Computed values

Task: estimate the TASK result for orthorhombic Sc₆AlN₇ (space group Immm).
Answer: theoretical VBM–CBM gap 0.96 eV

Q: What does HSE06 hybrid DFT give for Ba2FeSbO6 (space group Fm-3m) (remark: not the ground state)?
A: The theoretical VBM–CBM gap is 2.95 eV.

Q: What does r2SCAN meta-GGA give for tetragonal HfTa₃Nb₂Au₂ (space group I4mm)?
A: The theoretical VBM–CBM gap is 0.00 eV.

Q: What does HSE06 hybrid DFT give for hexagonal RbVBr₃ (space group P6₃/mmc) (remark: not the ground state)?
A: The theoretical VBM–CBM gap is 3.26 eV.

Q: What does HSE06 hybrid DFT give for rhombohedral CaSc₂SnO₆ (space group R3)?
A: The theoretical VBM–CBM gap is 5.34 eV.

Q: What does HSE06 hybrid DFT give for orthorhombic K₄SiGeP₄ (space group I222) (+1% uniaxial strain along [001])?
A: The theoretical VBM–CBM gap is 1.86 eV.

Task: estimate the HSE06 hybrid DFT result for trigonal Sr₂CaO₃ (space group P-3m1).
Answer: theoretical VBM–CBM gap 4.85 eV

Q: What does HSE06 hybrid DFT give for rhombohedral In₄PSb₃ (space group R3m) (-4.5% biaxial strain in the (0001) plane)?
A: The theoretical VBM–CBM gap is 0.00 eV.

Task: estimate the HSE06 hybrid DFT result for trigonal LiAgPbF₆ (space group P312).
Answer: theoretical VBM–CBM gap 2.64 eV

Task: estimate the DFT-LDA result for trigonal TaTi₂SiC₄ (space group P3m1) (-0.8% uniaxial strain along [0001]).
Answer: theoretical VBM–CBM gap 0.00 eV

Q: What does MVS give for Tl2SnSTe2 (space group P3m1)?
A: The theoretical VBM–CBM gap is 0.00 eV.

Q: What does DFT (PBEsol) give for monoclinic PbCdSn₂Te₄ (space group C2/m)?
A: The theoretical VBM–CBM gap is 0.00 eV.

Q: What does HSE06 hybrid DFT give for orthorhombic InGaPSb (space group Pmm2) (+1% biaxial strain in the (100) plane)?
A: The theoretical VBM–CBM gap is 0.19 eV.

Task: estimate the r2SCAN meta-GGA result for trigonal MgZn₂O₃ (space group P3m1) (at 5 GPa).
Answer: theoretical VBM–CBM gap 1.83 eV
Measurements on MgZn2O3 (alloy, P63mc) find a band gap of 3.99 eV (film, optical transmission).

Q: What does PBEsol+D3(BJ) give for orthorhombic AuNCO (space group Cmcm) (on the lattice of AgNCO)?
A: The theoretical VBM–CBM gap is 0.90 eV.

Task: estimate the HSE06 hybrid DFT result for In3AlSb3As (space group Cm) (-0.5% uniaxial strain along [100]).
Answer: theoretical VBM–CBM gap 0.50 eV

Q: What does HSE06 hybrid DFT give for SrSi2-type barium disilicide (+1% uniaxial strain along [001])?
A: The theoretical VBM–CBM gap is 0.35 eV.
Experiment gives unstrained BaSi2 (orthorhombic) a band gap of 1.3 eV (polycrystal, resistivity vs temperature).

Q: What does HSE06 hybrid DFT give for tetragonal Ni₅AsTe₂ (space group I4/mmm)?
A: The theoretical VBM–CBM gap is 0.00 eV.

Task: estimate the PBEsol+D3 result for monoclinic KInSi₂O₆ (space group C2/c).
Answer: theoretical VBM–CBM gap 3.48 eV

Q: What does HSE06 hybrid DFT give for orthorhombic Ra₂YSbO₆ (space group Immm) (on the lattice of Ra2YBiO6)?
A: The theoretical VBM–CBM gap is 4.73 eV.

Task: estimate the RS-DDH result for Zn3MoO6 (space group R3) (-1% biaxial strain in the (0001) plane).
Answer: theoretical VBM–CBM gap 3.38 eV

Task: estimate the DFT-LDA result for trigonal Co₂AlSi₂ (space group P-3m1) (+1.5% biaxial strain in the (10-10) plane).
Answer: theoretical VBM–CBM gap 0.00 eV

Task: estimate the r2SCAN meta-GGA result for monoclinic CuNbO₃ (space group C2/m).
Answer: theoretical VBM–CBM gap 1.23 eV
As measured, it has a band gap of 2.0 eV (monoclinic).

Q: What does HISS give for PtAuBi3 (space group P21/m)?
A: The theoretical VBM–CBM gap is 0.00 eV.